Calculated properties

With GFN1-xTB (tight binding), we obtain for InGa2Al2As2P3 (space group Cm) a volume of 22.7 Å³ per atom.

With DFT-LDA, we obtain for the (11-20) surface of rhombohedral SnPbSTe (space group R3m, No. 160) (6.5 Å thick film) an ionization potential of 4.62 eV.

Calculations on the (010) surface of orthorhombic TaW (space group Cmmm, No. 65) (13.7 Å thick film) with PET-MAD-S 1.6 (machine-learned potential) yield a surface energy of 2.91 J/m².

Calculations on the (110) surface of fcc Cu (7.5 Å thick film) with LDA (VWN) (remark: doubtful) yield a density of states within about 0.2 eV of the Fermi level of 0.342 states/eV per atom.

Calculations on Ba3Ge2 (space group P43212) with DFT (PBEsol) yield a volume of 33.2 Å³ per atom.

Calculations on the (10-10) surface of Pt2Al3 (space group P-3m1) (14.6 Å film) with DFT (PBEsol) yield a surface energy of 2.14 J/m².

Calculations on S substituting for N (S_N) (next to 1 Ge and 2 Si) in tetragonal GeSi5N8 (space group I-4, No. 82) (1 in every 16 substituted) with PW91 yield a computed widest gap near the Fermi level of 1.629 eV and a computed gap between filled and empty levels of 0.000 eV.

With SCAN, we obtain for monoclinic Pd2IrPtGe2Si2 (space group Pm, No. 6) a density of states within about 0.4 eV of the Fermi level of 0.232 states/eV per atom.

Calculations on a (10-10) film of Ti (about 13 Å thick, with Nb for the outermost Ti) with DFT-LDA yield a mean distance to the nearest neighbour of 2.664 Å, a height between the outermost atoms of 11.32 Å and a distance from a replaced site to the nearest atom of the rest of the film of 2.802 Å.

With DFT (PBE), we obtain for the (100) surface of Sr4As2O (space group I4/mmm) (12.2 Å film) a mean distance to the nearest neighbour of 2.742 Å, a distance between the film's outermost nuclei of 10.25 Å and a shortest distance between two atoms of 2.434 Å.

Calculations on tetragonal InTl2SbS4 (space group I-42m, No. 121) with WC yield a hole mass (harmonic mean over directions) of 0.604 m_e.

With PET-OMat-S (machine-learned potential), we obtain for Fe2CoPd (space group P4/mmm) a volume of 12.7 Å³ per atom.

With HSE06@PBE, we obtain for the (101) surface of argutite (GeO2) (7.3 Å thick film) a computed band gap of 3.78 eV. As measured, bulk GeO2 (rutile, P42/mnm) has a band gap of 4.6 eV.

With DFT (PBE), we obtain for orthorhombic Al4CuAu (space group Cmme, No. 67) (remark: doubtful) a density of states within about 0.4 eV of the Fermi level of 0.343 states/eV per atom.

With r2SCAN meta-GGA, we obtain for Al substituting for Zn (Al_Zn) in CsCl-type ZnLa (1 in every 16 substituted) a lattice constant a of 3.755 Å, a mean distance from the doped site to its 8 nearest neighbours of 3.264 Å and a change in volume per atom of 0.215 %.

With revTPSS, we obtain for B2 AlRu (space group Pm-3m, No. 221) a computed band gap of 0.00 eV. In the lab, it shows a band gap of 0 eV (metallic, no gap).

Calculations on a neutral Os-on-P antisite in marcasite-type OsP2 (space group Pnnm) (24-atom cell) with DFT (PBEsol) yield a net spin moment of the cell of 0.971 μB and a largest spin moment on one atom of 0.514 μB.

With PBE0@PBE, we obtain for S substituting for Se (site 3 of 4) in In2TeSe (space group P1) (1 in 8) a computed widest gap near the Fermi level of 1.549 eV and a computed gap between filled and empty levels of 1.549 eV.

With DFT (PBE), we obtain for the (11-20) surface of hexagonal NiTe (7.9 Å thick film) (remark: doubtful: it includes the strain energy of another functional's geometry) a surface energy of 0.44 J/m².

Calculations on Hf substituting for Sc (Hf_Sc) in rhombohedral ScKO2 (space group R-3m, No. 166) (25% Hf doping) with DFT (PBEsol) yield a lattice constant a of 3.206 Å, a lattice constant c of 18.21 Å, a mean distance from the doped site to its 6 nearest neighbours of 2.122 Å and a change in volume per atom of 0.829 %.

Calculations on monoclinic ZnGeO3 (space group C2/c, No. 15) with DFT (PBE) yield a mean electron effective mass of 0.29 electron masses.

Calculations on monoclinic Sn2Si4C5Ge (space group Cm, No. 8) with DFT (PBEsol) yield a density of states within about 0.4 eV of the Fermi level of 0.076 states/eV per atom.

Calculations on the (100) surface of tetragonal SnHfSr2O6 (space group I4/m, No. 87) (11.4 Å thick film) with revPBE (remark: doubtful: it includes the strain energy of another functional's geometry) yield a surface energy of 1.07 J/m².

Calculations on Ge5S2Te3 (space group Cm) with PET-MAD-S 1.6 (machine-learned potential) yield a volume of 25.5 Å³ per atom.

Calculations on a two-dimensional crystal of γ-InSe (space group R3m, No. 160) (number of layers: 1) with DFT-LDA yield a cleavage energy of 0.17 J/m².

With DFT (PBEsol), we obtain for orthorhombic TaCrO4 (space group Cmmm, No. 65) a density of states within about 0.2 eV of the Fermi level of 0.125 states/eV per atom, a spin polarisation near the Fermi level of 96.60 % and a largest spin moment on one atom of 2.740 μB.

With r2SCAN+SOC, we obtain for monoclinic NbTi5N6 (space group C2/m, No. 12) a computed band gap of 0.00 eV.

Calculations on the (100) surface of orthorhombic SnPb2Se3 (space group Immm, No. 71) (8.5 Å thick film) with r2SCAN+rVV10 yield an electron affinity of 3.52 eV.

Calculations on Te substituting for Sb in AlSb (space group P3m1) (under -0.75% of biaxial strain in the (0001) plane, 1 in 18) with PW91 yield a computed widest gap near the Fermi level of 1.029 eV and a computed gap between filled and empty levels of 0.000 eV. In the lab, undoped AlSb (phase not stated) shows a band gap of 1.6 eV (indirect, approximate absorption edge, optical absorption).

Calculations on Ge3Si3N8 (space group Imm2) with DFT (PBEsol) yield a lattice constant a of 5.652 Å, a lattice constant b of 5.675 Å and a lattice constant c of 8.012 Å.

With r2SCAN meta-GGA, we obtain for orthorhombic VTiSiGe (space group Pmm2, No. 25) a lattice constant a of 2.914 Å, a lattice constant b of 8.136 Å and a lattice constant c of 4.895 Å.

Calculations on the (110) surface of delta-TiN (4.5 Å thick film) with DFT (PBE) yield a mean distance to the nearest neighbour of 2.063 Å, a distance between the film's outermost nuclei of 2.959 Å and a shortest distance between two atoms of 2.017 Å.